Computed values

optB88-vdW gives rhombohedral Al2PAs (R-3m) a mean electron mass of 0.21 electron masses. vdW-DF-C09 gives BaLa2O4 (Cmcm) (+0.75% uniaxial strain along [100]) a mean electron mass of 0.74 electron masses. PET-OMAD-S (machine-learned potential) gives monoclinic NbMo4PtAl2 (Pm) an energy of formation of -0.2 eV per atom. SOGGA11-X predicts that orthorhombic CsPbBr3 (Pnma) (under uniaxial strain of -2.4% in the [010] direction) has a calculated smallest direct gap of 5.465 eV and a median energy of the optical transitions of 8.987 eV. PBEsol+DMFT gives monoclinic Pt2Fe5Pd3 (P2/m) a largest lasting moment of a d shell in the paramagnet of 2.720 μB and a largest instantaneous moment of a d shell of 2.883 μB. r²SCAN+D3(BJ) gives triclinic C14H12N2S4 (P-1) (at a pressure of 8 GPa) (remark: without LO-TO splitting) a top optical phonon of 3268 cm⁻¹. GGA-PBEsol predicts that tetragonal Nb3Pt2 (I4/mmm) has a volume of 17 Å³ per atom. GGA-PBEsol predicts that orthorhombic LaZnGa (Imma) has a transverse speed of sound in a polycrystal of 2.286 km/s and an elastic Debye temperature of 277.2 K. HISS predicts that tetragonal HgCoC4N4Se4 (I-4) ((001) plane strained biaxially by -1.6%) has a mean electron mass of 3.82 electron masses. DFT-LDA predicts that tetragonal MnAu4Mg3 (I4/mmm) (remark: doubtful: it includes the strain energy of another functional's geometry) has an energy of formation of -0.4 eV per atom. r²SCAN+D3(BJ) predicts that orthorhombic Si2C3 (Imma) ((010) plane strained biaxially by +2.4%) has a longest distance from C to its first shell of neighbours of 1.546 Å and a strain normal to the (010) plane of -0.810 %. PET-OMat-S (machine-learned potential) gives trigonal InGaP2 (P3m1) ((0001) plane strained biaxially by +1.5%) an energy relative to the unstrained cell of 4.678 meV/atom and a mean in-plane stress, positive in tension of 2.072 GPa. DFT-LDA gives hexagonal MoReS4 (P-6m2) (using the MoReSe4 cell parameters) a density of states within about 0.2 eV of the Fermi level of 0.490 states/eV per atom. DFT-LDA predicts that MnFe2Sn (P4/mmm) has a net moment of 0.3 μB per atom. When MnFe2Sn (P63/mmc) is measured, the saturation moment per atom is 1.468 μB (polycrystal, 10 K). HSE06@PBE predicts that an ultrathin sheet of InTe has a calculated smallest direct gap of 2.114 eV. GGA-PBEsol gives Gd2S3-type Sc2O3 a volume of 10 Å³ per atom. In experiments on Sc2O3 (Ia-3), the volume is 11.92 Å³/atom (diffraction). r²SCAN0 predicts that monoclinic GaNBr (C2/m) has a calculated band gap of 4.2 eV. r²SCAN+D3(BJ) gives monoclinic C6H14O5 (C2) (at a pressure of 6 GPa) (remark: doubtful) a lattice constant a of 10.29 Å and a change in volume of -16.83 %. In experiments on C6H14O5 (C2), a = 10.675, b = 7.35, c = 5.197 Å (on the paper's own axes). HSE12 predicts that MgCuP (P4/nmm) has a volume of 15 Å³ per atom. PET-OMAD-S (machine-learned potential) gives orthorhombic SnGe3Te4 (Pmmm) (remark: without LO-TO splitting) a top optical phonon of 137 cm⁻¹. r²SCAN gives monoclinic Ga2Si2O7 (C2/m) (under uniaxial strain of -2.4% in the [001] direction) a volume of 10 Å³ per atom. r²SCAN+D3(BJ) gives TiGeSeTe3 (Cmc21) a density of 5.896 g/cm³, a mean distance to the nearest neighbour of 2.612 Å, a lattice constant a of 3.839 Å, a lattice constant b of 16.69 Å, a lattice constant c of 10.24 Å and a mean distance from the Ti site to its 8 nearest neighbours of 2.824 Å. HSEsol gives monoclinic Sc2Sb2Se3Te3 (Pm) (at a pressure of 4 GPa) a calculated band gap of 0.5 eV. mBEEF predicts that C6H18N8O6S2 (P-1) (-3.6% biaxial strain in the (001) plane) has a calculated band gap of 3.3 eV.